Calculated properties

## O₈SnTi₃ (C2/m), biaxially strained by +1.2% in the (001) plane
GFN1-xTB (tight binding) results
mean atomic volume: 9.3 Å³ per atom

## tetragonal WSi2 (I4/mmm)
LDA results
mean atomic volume: 13.1 Å³ per atom
experiment: volume = 13.48 Å³/atom (diffraction)

## Ga4TeSe3 (P3m1)
PET-OMat-S+D3(BJ) (machine-learned potential) results
mean atomic volume: 25.7 Å³ per atom

## CrP (P63/mmc)
PET-OMat-S (machine-learned potential) results
mean atomic volume: 12.3 Å³ per atom
experiment: CrP (Pnma): volume = 12.47 Å³/atom (diffraction)

## Sr2HfTiO6 (Fm-3m), +2.4% biaxial strain in the (111) plane
PBE results
mean atomic volume: 13.6 Å³ per atom

## Al2AsSb (P3m1)
PBEsol results
mean atomic volume: 26.0 Å³ per atom

## tungsten(II) oxide (Pm3̄m)
WC results
mean atomic volume: 11.6 Å³ per atom

## Ge₂PbSn (P4̄m2)
PET-OMAD-S (machine-learned potential) results
mean atomic volume: 30.1 Å³ per atom

## InS₃Tl (R3m), biaxially strained by +1% in the (0001) plane
MACE-MPA-0+D3(BJ) (machine-learned potential) results
mean atomic volume: 22.4 Å³ per atom

## ordered PtGe₀.₂₅Si₀.₇₅ (R3m)
PBE results
mean atomic volume: 15.5 Å³ per atom

## ordered Zr₀.₅Hf₀.₅O₂ (P4/mmm)
MACE-MPA-0 (machine-learned potential) results
mean atomic volume: 11.2 Å³ per atom

## GeO₄Te (Cmmm)
MACE-MPA-0 (machine-learned potential) results
mean atomic volume: 12.3 Å³ per atom

## AlCa₂Li (Fm3̄m)
MACE-MPA-0 (machine-learned potential) results
mean atomic volume: 27.4 Å³ per atom

## ScInGaN3 (Imm2)
optB88-vdW results
mean atomic volume: 14.3 Å³ per atom

## full-Heusler GeMnNi₂
PET-OMat-S (machine-learned potential) results
mean atomic volume: 12.1 Å³ per atom

## CuInNi (P3m1)
PBE results
mean atomic volume: 14.7 Å³ per atom

## O₄TaTi (Cmmm), biaxially strained by -0.75% in the (100) plane
PBE results
mean atomic volume: 11.3 Å³ per atom

## MoNbS₃Se (P3m1), at 1.5 GPa
LDA results
mean atomic volume: 17.8 Å³ per atom

## K2OsCl5Br (I4mm), -3% biaxial strain in the (001) plane
PBE results
mean atomic volume: 27.6 Å³ per atom

## Al₄Co₁₅ (P4/mmm), biaxially strained by -1% in the (001) plane
MEAM (force field) results
mean atomic volume: 11.9 Å³ per atom

## NbO₄V (P4̄m2)
PBEsol results
mean atomic volume: 9.8 Å³ per atom

## Ge3Sn (P-6m2)
MACE-MPA-0 (machine-learned potential) results
mean atomic volume: 26.2 Å³ per atom

## CN₅Ti₆ (C2/m), biaxially strained by +1% in the (100) plane
r²SCAN results
mean atomic volume: 9.8 Å³ per atom

## Li₄NbO₄ (I4/m), [100] axis strained uniaxially by -3%
PET-MAD-S 1.6 (machine-learned potential) results
mean atomic volume: 10.5 Å³ per atom

## Ag₅NiSn₂ (Pmm2), [001] axis strained uniaxially by +0.8%
RPBE results
mean atomic volume: 19.2 Å³ per atom

## Al2B3N3P2 (Cm), at 5 GPa
PBE results
mean atomic volume: 10.0 Å³ per atom

## spinel CdLu₂S₄
PBEsol+D3(BJ) results
mean atomic volume: 23.0 Å³ per atom
experiment: volume = 23.41 Å³/atom (diffraction)

## GePb (P3̄m1)
PBE results
mean atomic volume: 30.7 Å³ per atom

## AsGa₃Sb₂ (P3m1), biaxially strained by +3% in the (0001) plane
r²SCAN results
mean atomic volume: 28.1 Å³ per atom

## tricadmium tellurate (P2₁/c), biaxially strained by -1.5% in the (010) plane
PET-MAD-S 1.6 (machine-learned potential) results
mean atomic volume: 12.3 Å³ per atom

## ZrPb3 (I4/mmm)
SCAN results
mean atomic volume: 26.4 Å³ per atom

## Cd₄SSeTe₂ (P3m1), P3m1 chemical order, 20% hetero-pairs
PBE results
mean atomic volume: 32.0 Å³ per atom